Computed values

According to PBE, AgAl intermetallic (P$\bar{6}$m2) (remark: without LO-TO splitting) has a highest Γ-point phonon frequency of 246 1/cm.

According to PBE+D3(BJ), Sb$_{2}$Te$_{2}$S (R3m) has a harmonic average of the effective mass of holes over crystal directions of 0.191 m0.

At the PBEsol level, barium bismuth tantalum oxide (Ba$_{2}$BiTaO$_{6}$) (R$\bar{3}$) shows a cell volume per atom of 16 Å³ per atom.

At the PET-OMat-S (machine-learned potential) level, Pt3NiGeSi3 (Pm) (at 5 GPa) shows a cell volume per atom of 14 Å³ per atom.

At the rev-vdW-DF2 level, ordered MoS$_{0.5}$Te$_{1.5}$ (P3m1) (+1% (0001) biaxial strain) (remark: doubtful: the gap is so narrow that the bands may be crossed or inverted) shows a calculated band gap E$_{g}$ of 0.1 eV.

In the lab, HgTe (F-43m) shows a volume of 33.50 Å³/atom (diffraction). According to MACE-MPA-0 (machine-learned potential), wurtzite mercury telluride (P6$_{3}$mc) (wurtzite-type initial configuration) has a cell volume per atom of 37 Å³ per atom.

According to PBE+D3(BJ), Ag3CuIn8 (C222) has a heat of formation of 0.0 eV per atom.

At the r²SCAN+rVV10 level, MnFe6Co (P4/mmm) (P4/mmm order with 0% unlike pairs) shows an electronic density of states near the Fermi level (within about 0.4 eV) of 0.721 states/eV per atom, a spin polarization ratio near the Fermi energy of -30.34 % and a highest spin magnetic moment among all atomic sites of 2.891 Bohr magnetons.

At the PBEsol level, WPO5 (Pnma) (-0.5% biaxial strain in the (001) plane) shows a strain energy of 0.559 meV per atom and a mean biaxial stress (tension positive) of -1.040 GPa.

According to revTPSS, Al4B2N3Sb3 (P3m1) has a calculated band gap E$_{g}$ of 0.0 eV.

According to rev-vdW-DF2, ordered SnS$_{0.25}$Te$_{1.75}$ (P3m1) has a ρ of 6.300 g/cm3, a mean NN distance of 3.011 Å, a cell parameter a of 4.103 Å, a unit cell dimension c of 25.31 Å and a mean bond length between the Sn site and its 6 nearest neighbours of 3.073 Å.

In the lab, CuSn (P63/mmc) shows a volume of 19.33 Å³/atom (diffraction). According to r2SCAN, CuSn intermetallic (R$\bar{3}$m) has a cell volume per atom of 19 Å³ per atom.

According to LAK, gamma-CuTi-type AgZr has an electronic density of states near the Fermi level (within about 0.2 eV) of 0.565 states/eV per atom and a mean Fermi speed of 4.595 10⁵ m/s.

At the PBEsol level, SnGeSi4 (P-1) (-1.5% uniaxial strain along [010], other dimensions held) shows a mean NN distance of 2.379 Å, a distance from germanium to the closest atom in its first coordination shell of 2.376 Å and a distance from germanium to the furthest atom in its first coordination sphere of 2.624 Å.

At the optB88-vdW level, molybdenum manganese selenide (Mo$_{6}$MnSe$_{8}$) (R$\bar{3}$) shows a total magnetic moment per atom of 0.3 μB/atom.

At the LDA level, MgGeO3 (P4mm) shows an average electron effective mass of 0.25 m0.

At the PBE+D3(BJ) level, demicheleite-(Cl) (BiSCl) (Pnma) (+1.5% biaxial strain in the (001) plane) (remark: without LO-TO splitting) shows a highest Γ-point phonon frequency of 292 1/cm.

At the PBE level, YNiO3 (R-3c) (on the lattice of LaNiO3) shows a calculated band gap E$_{g}$ of 0.0 eV.

According to MACE-MPA-0 (machine-learned potential), Ga$_{2}$BAs$_{3}$ (P3m1) (+1% (0001) biaxial strain) (remark: without LO-TO splitting) has a highest Γ-point phonon frequency of 424 1/cm.

According to rev-vdW-DF2, InAl2Sb3 (P3m1) (remark: doubtful: it includes the strain energy of another functional's geometry) has a heat of formation of -0.1 eV per atom.

According to PBEsol, ordered AuCl$_{0.5}$Br$_{0.5}$ (Amm2) has a ρ of 10.16 g/cm3, a mean NN distance of 2.745 Å, a cell parameter a of 3.557 Å, a unit cell dimension b of 4.022 Å, a unit cell dimension c of 11.64 Å and an average Au-site bond length (first coordination sphere) of 2.824 Å.

At the PBE level, MnCu$_{3}$ intermetallic (Cmmm) (uniaxial ε_[010] = +1.5%, ε$_{⊥}$ = 0) (remark: not the ground state) shows a total magnetic moment per atom of 0.9 μB/atom.

At the PBE level, Co2GaSn (P4/mmm) (at 9 GPa) shows a cell parameter a of 2.979 Å, a unit cell dimension c of 5.930 Å, a ρ of 9.667 g/cm3, a mean NN distance of 2.547 Å, a distance from tin to the closest atom in its first coordination shell of 2.637 Å and a distance from tin to the furthest atom in its first coordination sphere of 2.979 Å.

According to PBEsol, strontium hafnium tin oxide (Sr$_{2}$HfSnO$_{6}$) (P4/mbm) has a heat of formation of -2.9 eV per atom.